Computed values

a (0 1 0)-oriented BaSnS₂ surface (P2₁/c) (outermost layer BaS, subsurface Sn, from the bulk band edges) was studied in r²SCAN+rVV10, where its EA equals 1.92 eV.
The (210) surface of rock-salt PbSe (Fm-3m) (ending in half a plane of PbSe over PbSe, from the bulk band edges) was studied in r²SCAN+rVV10, where its EA equals 3.96 eV. Measurements on PbSe (Fm-3m) find an electron affinity of 4.2 eV.
The (110) surface of CaCu3O4 (Pm-3n) (ending in half a plane of CuO2 over Cu, from the bulk band edges) was studied in r²SCAN, where its EA equals 5.49 eV.
The (011) surface of SrYAgSe3 (Cmcm) (ending in Ag over Se, from the bulk band edges) was studied in HSE, where its EA equals 3.60 eV.
A (1 0 0)-oriented surface of Cs₃Co(NO₂)₆ (cesium cobaltinitrite) (Fm3̄) (outermost layer half a plane of Cs, subsurface 2 O, from the bulk band edges) was studied in HSE, where its EA equals 2.02 eV.
Within HSE, the (130) surface of Cs2SiAs2 (Ibam) (ending in Cs over As and CsAs, from the bulk band edges) is found to have an EA of 0.27 eV.
a (145̄0)-oriented Y₃InO₆ surface (R3̄) (outermost layer O, subsurface YO, from the bulk band edges) was studied in HSE, where its EA equals 0.67 eV.
a (0 1 0)-oriented CaTi₂O₅ surface (Pbam) (outermost layer half a plane of Ti₂O₂, subsurface O, from the bulk band edges) was studied in r²SCAN, where its EA equals 4.82 eV.
a (0 1 0)-oriented CsSbO₂ surface (C2/c) (outermost layer Cs, subsurface Sb, from the bulk band edges) was studied in HSE, where its EA equals 0.64 eV.
Within r²SCAN+rVV10, a (112̄0)-oriented CdAlBiTe surface (R3m) (outermost layer CdAlBiTe, subsurface CdAlBiTe, from the bulk band edges) is found to have an EA of 4.39 eV.
a (2 1 0)-oriented rocksalt sodium bromide surface (outermost layer half a plane of NaBr, subsurface NaBr, from the bulk band edges) was studied in HSE, where its EA equals 1.60 eV. In experiments on NaBr (Fm-3m), the electron affinity is 0.4 eV (experimental parameter quoted from the review by Poole et al.).
a (0 0 1)-oriented NaFe(SO₄)F·2H₂O surface (P2₁/m) (outermost layer O, subsurface O and 2 H, from the bulk band edges) was studied in r²SCAN+U, where its EA equals 2.03 eV.
a (0 0 1)-oriented Mg₂SnSiAs₄ surface (I4̄) (outermost layer half a plane of As, subsurface MgSn, from the bulk band edges) was studied in r²SCAN+rVV10, where its EA equals 3.86 eV.
The (011) surface of GaVO4 (Cmcm) (ending in 3 O over O, from the bulk band edges) was studied in r²SCAN, where its EA equals 5.14 eV.
The (10-1) surface of InPSe2S2 (C2) (ending in half a plane of Se over S, from the bulk band edges) was studied in r²SCAN+rVV10, where its EA equals 4.23 eV.
Within HSE, a (1 1 0)-oriented Pb₃SnTe₄ surface (Pm3̄m) (outermost layer half a plane of Pb₂Te₂, subsurface PbSnTe₂, from the bulk band edges) is found to have an EA of 3.67 eV.
The (01-12) surface of Na2Mg(CO3)2 (R-3) (ending in O over Na, from the bulk band edges) was studied in r²SCAN, where its EA equals 0.99 eV.
A (1 2 0)-oriented surface of BaNb₂O₆ (barium metaniobate) (Pbam) (outermost layer half a plane of BaO₂, subsurface O, from the bulk band edges) was studied in HSE, where its EA equals 2.63 eV.
Within HSE, the (010) surface of AsTeS2 (P1) (ending in S over Te, from the bulk band edges) is found to have an EA of 3.74 eV.
Within r²SCAN, the (010) surface of InNbO4 (C2/m) (ending in InNbO4 over InNbO4, from the bulk band edges) is found to have an EA of 3.05 eV.
a (0 1 1̄)-oriented C₁₈H₁₀Cl₈CuF₄N₂S₂ surface (P1̄) (outermost layer H, subsurface Cl, from the bulk band edges) was studied in HSE, where its EA equals 3.51 eV.
Within r²SCAN+U, a (0 1 0)-oriented LiCrSi₂O₆ pyroxene surface (P2₁/c) (outermost layer half a plane of Li₂O₄, subsurface CrSi₂O₂, O, O, O, O, CrSi₂O₂ and Li₂O₄, from the bulk band edges) is found to have an EA of 4.08 eV.
Within HSE, a (112̄0)-oriented Sc₆IrO₁₂ surface (R3̄) (outermost layer Sc, subsurface O, from the bulk band edges) is found to have an EA of 3.53 eV.
The (01-18) surface of CuPt-ordered InGaAs2 (R3m) (ending in As over InGaAs, from the bulk band edges) was studied in r²SCAN+rVV10, where its EA equals 4.88 eV.